Crystal & Symmetry & System & Method & Theoretical band gap [eV] & lab value \\
\hline
CsPtF6 & R-3m & -3% uniaxial strain along [1-100], other dimensions held & v2-sregTM & 0.00 & - \\
stannite CdCu₂SiTe₄ & I-42m & -4.5% biaxial strain in the (100) plane & LDA & 0.28 & - \\
Mg5HgS4Te2 & P3m1 & - & HSE06 & 1.33 & - \\
orthorhombic Sc₂GaN₃ & Cmcm & Cmcm order with 22% unlike pairs & PBEsol & 0.80 & - \\
CaLaCo2Si4 & Amm2 & - & HSE12 & 0.00 & - \\
trigonal Al₂Co₃Mn & P-3m1 & - & MS1 & 0.00 & - \\
α-Ga4GeO8 & C2/m & -3% uniaxial strain along [010] & N12 & 2.64 & - \\
wurtzite magnesium telluride & P6₃mc & - & HSE06 & 3.30 & band gap = 3.49 eV (β, wurtzite, direct) \\
triclinic C₁₀H₂₂MgN₄O₁₆P₄ & P-1 & - & rVV10 & 4.18 & - \\
tetragonal Sc₂AsSb & P4/mmm & - & LDA (VWN) & 0.00 & - \\
Hf2N2Se & P-3m1 & - & PBEsol & 0.52 & - \\
CrVO4-type indium orthovanadate & - & at 5 GPa & PBEsol & 3.10 & - \\
monoclinic SnGaMg₅Ca & C2/c & - & HSE06 & 0.00 & - \\
PbHg2Zn3Se6 & Pmm2 & - & PBEsol & 0.46 & - \\
vacancy-ordered double perovskite Rb2PtCl6 & Fm-3m & -0.5% biaxial strain in the (001) plane & GW (G₀W₀@HSE06) & 4.76 & - \\
orthorhombic AgLiF₂ & Pmma & - & HSE06 & 2.09 & - \\
Zr2HfS2Se4 & P3m1 & +1.5% biaxial strain in the (0001) plane & SCAN & 0.86 & - \\
rhombohedral TiSrH₄ & R-3m & at 4 GPa & HSE06 & 0.00 & - \\
trigonal Al₂Ti₄CN & P-31m & at 20 GPa & SCAN+rVV10 & 0.00 & - \\
orthorhombic Ti₂FeSi₂ & Immm & +4.5% shear strain between [001] and [010] & PBEsol+DMFT & 0.00 & - \\
trigonal PuRb₂Cl₆ & P-3m1 & - & HSE06 & 2.87 & - \\
Ti6CuRhPt4 & Pmmm & - & HSE06 & 0.00 & - \\
tetragonal Mo₄Hf₃ & I4/mmm & - & r2SCAN-L & 0.00 & - \\
spinel cadmium gallium oxide & Fd-3m & at 4 GPa & GW (G₀W₀@PBE) & 3.32 & CdGa2O4 (Fd-3m) at ambient pressure: band gap = 3.5 eV (powder, diffuse reflectance) \\